DFT results

When RbSe3SiTl (C2/m) is calculated with r2SCAN+rVV10, the field gradient Vzz (Rb) is 2.83 ×10²¹ V/m², the field gradient's asymmetry (Rb) is 0.11, the quadrupole coupling size (Rb) is 9.15 MHz, the highest NQR line (Rb) is 4.58 MHz, the field gradient Vzz (Tl) is -11.6 ×10²¹ V/m² and the field gradient's asymmetry (Tl) is 0.47. When BrISr (C2/m) is calculated with r2SCAN with spin–orbit coupling, the r2SCAN gap with the coupling is 4.36 eV. Experimentally, BrISr (Pnma) has an optical gap of 5.7 eV (78 K).